Simulation summary

Sc2Ni2GeSi (space group P-6m2, No. 187) | r²SCAN | c44: 78.33 GPa | Poisson's ratio (Voigt–Reuss–Hill average): 0.257 | polycrystalline longitudinal sound velocity: 6.352 km/s | aggregate shear-wave velocity VS: 3.635 km/s | Debye temperature ΘD from the average sound velocity: 485.7 K
RbLi2ScSb2 (space group P-3m1, No. 164) | LDA | hole eff. mass (directional harmonic avg.): 0.323 mₑ | shear modulus (VRH average): 24.77 GPa | E_VRH: 60.43 GPa | c11: 85.94 GPa | c12: 23.10 GPa
hexagonal-diamond Ge (space group P63/mmc) | r²SCAN | volume per atom: 22.8 A^3/atom; vs expt.: Ge (Fd-3m): volume = 22.63 Å³/atom (diffraction)
LiAg3TiSe2S2 (space group Cmm2, No. 35) | PBEsol+U | average electronic part of the relative permittivity: 6.521 | long-wavelength index of refraction (isotropic average): 2.554
Cs2La2ZnCdTe6 (space group Amm2, No. 38) | PBEsol | volume per atom: 38.1 A^3/atom
SrBaAgBi (space group F-43m, No. 216) | HSE06 (remark: doubtful: it includes the strain energy of another functional's geometry) | heat of formation: -0.73 eV/atom
Pd3In (space group Pm-3m, No. 221) | PBEsol | electronic DOS in a window of about ±0.2 eV centered on the Fermi energy: 0.826 states/eV per atom | isotropically averaged Drude plasma energy: 5.265 eV | ρ × λ (directional average): 9.683 10⁻¹⁶ Ω m²
Mg2C (space group Fm-3m) | PBEsol | static dielectric constant ε0: 16.6
Ca2Pd3Al (space group R-3m, No. 166) | HSE06 | heat of formation: -0.91 eV/atom
WRh3 (space group Pm-3m, No. 221) | LDA | volume per atom: 13.7 A^3/atom; vs expt.: WRh3 (P63/mmc): volume = 14.00 Å³/atom (diffraction)
ScZrAg4 (space group P4/mmm, No. 123) | r²SCAN | a-axis lattice constant: 3.539 Å | c-axis lattice parameter: 8.951 Å | D_calc: 8.407 g cm⁻³ | mean NN distance: 2.901 Å | mean nearest-neighbour (NN) distance of zirconium for a coordination number of 10: 2.950 Å
Sc2YN3 (space group P-3m1, No. 164) | PET-OMAD-S (machine-learned potential) | c44: 148.0 GPa | Poisson's ratio (Voigt–Reuss–Hill average): 0.190 | polycrystalline longitudinal sound velocity: 8.719 km/s | aggregate shear-wave velocity VS: 5.395 km/s | Debye temperature ΘD from the average sound velocity: 770.1 K
BeCd3S2Se2 (space group R3m, No. 160), biaxial ε∥ = -0.5%, (10-10) plane | BEEF-vdW | volume per atom: 25.1 A^3/atom
Mg2CdZn2Te5 (space group I-4m2, No. 119) | MS-PBEl | volume per atom: 32.4 A^3/atom
HgGaBr4 (space group P-1, No. 2) | rVV10 | volume per atom: 31.2 A^3/atom
ZrS3 (zirconium trisulphide) (space group P21/m, No. 11) | r²SCAN+D3(BJ) (remark: without LO-TO splitting) | ω_max(Γ): 542 cm⁻¹; vs expt.: highest zone-centre phonon = 529 cm⁻¹ (298 K, Ag mode, Raman)